Simulation summary

- alpha-stannous sulfide [Pnma]: HSE06, corrected for spin-orbit coupling computed smallest direct band-gap energy Eg,dir 1.63 eV; vs expt.: smallest direct gap 1.3 eV (orthorhombic, bulk)
- Cs2HgSn3S8 [P212121], on the r2SCAN+rVV10 structure: HSE06 computed smallest direct band-gap energy Eg,dir 2.60 eV; vs expt.: band gap 2.72 eV (orthorhombic)
- 2MC-Sb5O7I, on the r2SCAN+rVV10 structure: B3LYP computed smallest direct band-gap energy Eg,dir 3.99 eV; vs expt.: optical gap 3.3 eV (2MC, single crystal, 298 K, optical absorption edge)
- Cs2TeI6 [Fm-3m]: r2SCAN computed smallest direct band-gap energy Eg,dir 1.89 eV
- chalcopyrite magnesium silicon diphosphide: r2SCANh computed smallest direct band-gap energy Eg,dir 2.08 eV; vs expt.: band gap 2.34 eV (chalcopyrite, UV-vis-NIR transmittance)
- antifluorite Mg2Ge [Fm-3m], on the r2SCAN structure: G0W0 from HSE06 computed smallest direct band-gap energy Eg,dir 1.96 eV; vs expt.: smallest direct gap 1.64 eV (antifluorite, E0 transition at k = 0, tentative assignment, electroreflectance)
- pyrite-type manganese ditelluride [Pa-3]: PBE+U computed smallest direct band-gap energy Eg,dir 0.68 eV
- cesium mercury sulfide Cs2Hg6S7 [P42nm], on the r2SCAN+rVV10 structure: HSE06 computed smallest direct band-gap energy Eg,dir 1.53 eV; vs expt.: band gap 1.61 eV
- Zn2MoO4(TeO3) [P21]: r2SCANh computed smallest direct band-gap energy Eg,dir 4.69 eV
- spinel zinc iron oxide [Fd-3m], on the r2SCAN+U structure: G0W0 from HSE06 computed smallest direct band-gap energy Eg,dir 3.73 eV; vs expt.: smallest direct gap 2.33 eV (spinel, ceramic, optical, partially inverted spinel, diffuse reflectance)
- wulfenite (lead molybdenum oxide) [I41/a], on the r2SCAN structure: r2SCANh computed smallest direct band-gap energy Eg,dir 3.80 eV
- beta-trigermanium tetranitride: r2SCAN computed smallest direct band-gap energy Eg,dir 2.55 eV
- filled skutterudite CeRu4P12, on the r2SCAN structure: r2SCANh computed smallest direct band-gap energy Eg,dir 0.59 eV; vs expt.: band gap 0.09 eV (filled skutterudite, resistivity)
- ICl [P21/c]: vdW-DF2 computed smallest direct band-gap energy Eg,dir 1.39 eV
- bismuth tellurium iodide (BiTeI) [P3m1], on the r2SCAN+rVV10 structure: r2SCAN0 computed smallest direct band-gap energy Eg,dir 2.46 eV; vs expt.: BiTeI (P-3m1): band gap 0.38 eV
- Ba3Bi2TeO9 [P-3c1]: B3LYP computed smallest direct band-gap energy Eg,dir 3.77 eV